| compound | symmetry | case | theory | remark | result | expt. |
|---|---|---|---|---|---|---|
| hcp rhenium | No. 194 | - | r²SCAN | - | density of electronic states g(E) within roughly 0.2 eV on either side of the Fermi level 0.742 states/eV per atom | - |
| MnFeNi | No. 107 | +1.5% biaxial strain in the (001) plane, other dimensions held | PBEsol | doubtful | density of electronic states g(E) within roughly 0.2 eV on either side of the Fermi level 1.261 states/eV per atom; mean Fermi velocity ⟨vF⟩ 2.553 10⁵ m/s; spin polarization near the Fermi level -15.46 %; largest atomic spin magnetic moment 1.806 μ_B; total energy per atom referenced to zero strain 6.997 meV atom⁻¹; mean in-plane normal stress in the tension-positive convention 6.840 GPa | - |
| VNbO4 | No. 65 | +1% uniaxial strain along [010] | PBE | - | length of lattice vector a 6.627 Å; b-axis lattice constant 6.798 Å; lattice parameter c 2.991 Å; mass density 5.123 g/cm3; mean nearest-neighbour distance 2.000 Å; d_min(V–first shell) 1.986 Å | - |
| KAlHf2O6 | No. 225 | - | r²SCAN | - | density of electronic states g(E) within roughly 0.2 eV on either side of the Fermi level 0.391 states/eV per atom | - |
| GaB3P4 | P-43m | - | PBE | - | mass density 3.398 g/cm3; mean nearest-neighbour distance 2.057 Å; length of lattice vector a 4.798 Å; average distance from the B site to its 4 nearest neighbors 2.032 Å | - |
| BaFe2Se4 | P6322 | - | LAK | - | largest atomic spin magnetic moment 3.426 μ_B | BaFe2Se4 (I4/m): ordered moment = 2.09 μB (for Fe, at 2 K, by neutron diffraction, on a powder) |
| barium yttrium tantalate (Ba2YTaO6) | No. 225 | - | r²SCAN | - | bulk modulus B0 151 GPa | bulk modulus = 157 GPa (powder, synchrotron X-ray diffraction in a diamond anvil cell) |
| wurtzite BAs | P63mc | - | PBEsol | - | mass density 5.229 g/cm3; mean nearest-neighbour distance 2.063 Å; length of lattice vector a 3.361 Å; lattice parameter c 5.565 Å; average distance from the As site to its 4 nearest neighbors 2.068 Å | BAs (F-43m): density = 5.22 g/cm³ |
| scandium niobate (ScNbO4) | No. 65 | +2.4% biaxial strain in the (010) plane, other dimensions held | MACE-MPA-0 (machine-learned potential) | - | total energy per atom referenced to zero strain 22.19 meV atom⁻¹; mean in-plane normal stress in the tension-positive convention 11.40 GPa | - |
| HfW3Se8 | No. 1 | - | GFN1-xTB (tight binding) | without LO-TO splitting | top zone-centre optical mode 261 cm⁻¹ | - |
| TaNbP2 | Imm2 | +2% biaxial strain in the (001) plane | PBEsol | - | length of lattice vector a 3.373 Å; b-axis lattice constant 3.387 Å; lattice parameter c 11.10 Å; mass density 8.797 g/cm3; mean nearest-neighbour distance 2.525 Å; d_min(P–first shell) 2.525 Å | - |
| wurtzite MgO | P63mc | +2.25% shear strain between [1-100] and [11-20] | PET-OMAD-S (machine-learned potential) | - | frequency of the lowest Γ-point optical mode (negative values denote imaginary frequencies) 181.6 cm⁻¹ | - |
| GaAlAsSb | No. 160 | at 3 GPa | PBE | - | atomic volume 25.5 A^3/atom | - |
| mercury thiogallate (HgGa2S4) | No. 40 | - | PW91 | - | effective mass of electrons 0.21 m0 | - |
| TiPtSi4 | F222 | at 20 GPa | rev-vdW-DF2 | - | density of electronic states g(E) within roughly 0.2 eV on either side of the Fermi level 0.529 states/eV per atom | - |
| Ir4GeSi3 | No. 26 | - | SevenNet-0 (machine-learned potential) | - | atomic volume 14.9 A^3/atom | - |
| Ga2TeSe | P3m1 | +1.6% biaxial strain in the (0001) plane | LDA | - | atomic volume 26.4 A^3/atom | - |
| lithium bismuthate (LiBiO3) | No. 167 | - | HSE06@PBE | - | calculated energy band gap 1.49 eV | LiBiO3 (Pccn): optical gap = 1.7 eV (diffuse reflectance) |
| NbSi4C5 | No. 160 | - | GFN1-xTB (tight binding) | - | atomic volume 11.8 A^3/atom | - |
| TaMn3Zn4 | Cmmm | +0.75% biaxial strain in the (100) plane | PBEsol | - | length of lattice vector a 7.137 Å; b-axis lattice constant 11.01 Å; lattice parameter c 2.745 Å; mass density 9.348 g/cm3; mean nearest-neighbour distance 2.587 Å; d_min(Ta–first shell) 2.604 Å | - |
| Si6C5Ge | Cm | - | r²SCAN | - | density of electronic states g(E) within roughly 0.4 eV on either side of the Fermi level 0.079 states/eV per atom | - |
| Sc4AlGaN6 | No. 12 | on the lattice of Sc4AlInN6 | PBE | - | calculated minimum direct band gap 1.020 eV | - |
| NbHf2C2N | No. 156 | - | MACE-MPA-0 (machine-learned potential) | - | modulus of rigidity (Hill average) 174.2 GPa; VRH-averaged elastic modulus E 432.6 GPa; elastic tensor component C11 504.6 GPa; elastic tensor component C12 163.3 GPa; elastic tensor component C13 168.1 GPa; elastic tensor component C33 504.9 GPa | - |
| PdNiGe2 | No. 11 | - | vdW-DF-cx | - | density of electronic states g(E) within roughly 0.2 eV on either side of the Fermi level 0.347 states/eV per atom | - |